Computed values

Formula	Space group	Case	Functional	Remark	Result	measured
AuOCl (gold(III) oxide chloride)	P-1	-	r²SCAN+D3(BJ)	without LO-TO splitting	highest Γ-point phonon frequency 636 cm⁻¹	-
MnCoPtNi	Pmmm	+1.5% biaxial strain in the (001) plane, other dimensions held	DFT-r2SCAN	-	magnetic moment 1.7 μ_B/atom	-
AlInZr₂C	P4/mmm	-	vdW-DF-cx	-	density of electronic states g(E) within roughly 0.2 eV on either side of the Fermi level 0.655 states/eV per atom	-
CoIrRuNb	Pmmm	-	PET-OMat-S (machine-learned potential)	without LO-TO splitting	highest Γ-point phonon frequency 203 cm⁻¹	-
CoAuP	F-43m	-	DFT-PBEsol	without LO-TO splitting	highest Γ-point phonon frequency 275 cm⁻¹	-
ordered CuAlS₁.₅Te₀.₅	C2	-	PET-MAD-S 1.6 (machine-learned potential)	-	bulk modulus K 73 GPa	-
Li2CaThTe4	P2/m	-	CAM-B3LYP	-	Debye temperature from elastic constants 170.5 K	-
Bi₂Al₂Ca	R-3m	-	DFT-PBEsol	-	enthalpy of formation -0.2 eV per atom	-
ordered BaCdSi₀.₂₅Ge₀.₇₅	I4mm	-	DFT-HSE06	-	volume per atom 29 Å³/atom	-
ordered CdSe₀.₆Te₀.₄	Imm2	-0.8% biaxial strain in the (010) plane	DFT-HSE06	-	theoretical E_gap 1.3 eV	CdSe0.6Te0.4 (hexagonal, P63mc): band gap = 1.55 eV (film, optical absorption)
MoGeO2	R-3m	-3% uniaxial strain along [11-20], other dimensions held	PBEsol+DMFT	-	theoretical E_gap 0.0 eV	-
IrHf₂	I4/mmm	-	DFT-PBEsol	-	bulk modulus K 175 GPa	-
SnPdNi₂	P4/mmm	-	DFT-r2SCAN	-	density ρ 10.34 g/cm^3; average distance from each atom to its closest neighbor 2.674 angstrom; lattice parameter a 3.849 angstrom; c 3.713 angstrom; average distance from the Pd site to its 13 nearest neighbors 2.769 angstrom	-
Al₈Pt₃Cu	Pm-3m	-	EAM (force field)	-	lowest zone-center optical phonon frequency (negative if imaginary) 17.32 cm⁻¹	-
Mg2CdZn2S5	I-4m2	-	r²SCAN+D3(BJ)	-	theoretical E_gap 2.8 eV	-
AlNaS₂	R-3m	-	DFT-PBEsol	-	electron band mass 0.41 mₑ	-
Rb2MgI3Cl	Immm	-	DFT-PBEsol	-	volume per atom 38 Å³/atom	-
Ni₅Pt	P4/mmm	-	PBEsol+DMFT	-	maximum PM-phase persistent d-shell moment 0.378 μB; instantaneous d-shell moment (maximum over sites) 1.054 μB; mass enhancement m*/m 2.292	-
ordered ScP₀.₅As₀.₅	R-3m	-	LAK	-	density of electronic states g(E) within roughly 0.2 eV on either side of the Fermi level 0.098 states/eV per atom	-
RbCsGeF₄Br₂	I-4m2	-	DFT (LDA)	doubtful	hole effective mass m_h* harmonically averaged over directions 2.671 mₑ	-
zinc-blende CdS	F-43m	+0.8% uniaxial strain along [111]	DFT-r2SCAN	-	lattice parameter a 5.884 angstrom; density ρ 4.712 g/cm^3; average distance from each atom to its closest neighbor 2.547 angstrom; shortest S–neighbor distance in the first coordination shell 2.547 angstrom; maximum first-shell S–neighbour separation r_max 2.550 angstrom; ⟨ε_⊥⟩ -0.249 %	unstrained CdS (cubic, F-43m): density = 4.82 g/cm³; unstrained CdS (zincblende, F-43m): a = 5.835 Å
BaNiO₃ (barium nickel trioxide)	P6₃mc	+1% biaxial strain in the (0001) plane	DFT-r2SCAN	doubtful	volume per atom 13 Å³/atom	unstrained BaNiO3 (P63mc): volume = 13.20 Å³/atom (diffraction)
ScInZr4N6	C2/m	-	PET-OMat-S (machine-learned potential)	-	enthalpy of formation -1.5 eV per atom	-
AuRu₂Sc₃	Cmmm	-	DFT-PBEsol	-	enthalpy of formation -0.7 eV per atom	-